[DFT-LDA] stishovite (silica) (P4_2/mnm), Na_Si center, Na doping level: 6.25% (remark: doubtful: the moment doesn't fit the electron count, so bands are partly filled on this k-mesh): calculated widest gap near the Fermi level = 5.141 eV, calculated gap between filled and empty levels = 0.000 eV [experiment: undoped SiO2 (P42/mnm): optical gap = 8.75 eV (single crystal, 290 K, optical absorption threshold)]
[DD-RSH-CAM] ordered In0.6Al0.4As0.2Sb0.8 (Imm2): calculated widest gap near the Fermi level = 0.733 eV, calculated gap between filled and empty levels = 0.733 eV
[HSE] Rb2PdHg2Cl8 (C2/m), F_Cl center (1-fold site), sublattice concentration 1/16: calculated widest gap near the Fermi level = 3.532 eV, calculated gap between filled and empty levels = 3.532 eV
[mTASK] baddeleyite-type TaNO: calculated widest gap near the Fermi level = 2.849 eV, calculated gap between filled and empty levels = 2.849 eV [experiment: band gap = 2.5 eV (approximate value)]
[r²SCAN] monoclinic barium bismuthate (C2/m), As_Bi center (site 1 of 2), As doping level: 12.5%: calculated widest gap near the Fermi level = 0.355 eV, calculated gap between filled and empty levels = 0.355 eV
[HSE] Ba2MgSi2O7 (P-421m): calculated widest gap near the Fermi level = 6.264 eV, calculated gap between filled and empty levels = 6.264 eV [experiment: Ba2MgSi2O7 (phase not stated): band gap = 7.44 eV (approximate, host of Eu-doped phosphor, photoluminescence excitation)]
[M08-HX] ordered Sc0.75Ga0.25N (C2/m): calculated widest gap near the Fermi level = 4.227 eV, calculated gap between filled and empty levels = 4.227 eV
[GW (G0W0 from r²SCAN)] ordered Hf0.5Zr0.25Ti0.25O2 (C2/m): calculated widest gap near the Fermi level = 4.130 eV, calculated gap between filled and empty levels = 4.130 eV
[HSE] Cd5HgSe4Te2 (P3m1), neutral Te vacancy (next to 4 Cd), 36-atom cell: calculated widest gap near the Fermi level = 0.752 eV, calculated gap between filled and empty levels = 0.752 eV
[HSE] Cs2MoCl4Br2 (I4/mmm), Ba_Cs center, sublattice concentration 1/8 (remark: doubtful: the run may have ended in a false, metastable or unconverged electronic or spin state): calculated widest gap near the Fermi level = 1.283 eV, calculated gap between filled and empty levels = 1.283 eV, largest spin moment on one atom = 1.933 μB
[r²SCANh] BiAt (C2/m), Pb substituting for Bi (5-fold site), 1 in 12 (remark: doubtful): calculated widest gap near the Fermi level = 0.437 eV, calculated gap between filled and empty levels = 0.437 eV, net spin moment of the cell = 1 μB
[Hartree-Fock] Pb5Sn2Se7 (P-1), V_Se^{0} center (next to 5 Pb and 1 Sn), cell size N_atoms = 28 (remark: doubtful): calculated widest gap near the Fermi level = 3.853 eV, calculated gap between filled and empty levels = 3.853 eV
[HSE] chalcopyrite magnesium silicon arsenide, Cu_Mg center, sublattice concentration 1/16: calculated widest gap near the Fermi level = 1.178 eV, net spin moment of the cell = 1 μB, largest spin moment on one atom = 0.206 μB [experiment: undoped MgSiAs2 (I-42d): optical gap = 1.83 eV (at an unstated temperature)]
[HSE06+D3(BJ)] CuC4NH3I (P-1): calculated widest gap near the Fermi level = 1.888 eV, calculated gap between filled and empty levels = 1.888 eV [experiment: band gap = 2.28 eV (powder, diffuse reflectance)]
[revM06] NaO2Cl (C2/c), Br_Cl center, sublattice concentration 1/6: calculated widest gap near the Fermi level = 6.185 eV, calculated gap between filled and empty levels = 6.185 eV
[HSE] ordered In0.8Al0.2As0.8Sb0.2 (I-4m2): calculated widest gap near the Fermi level = 0.488 eV, calculated gap between filled and empty levels = 0.488 eV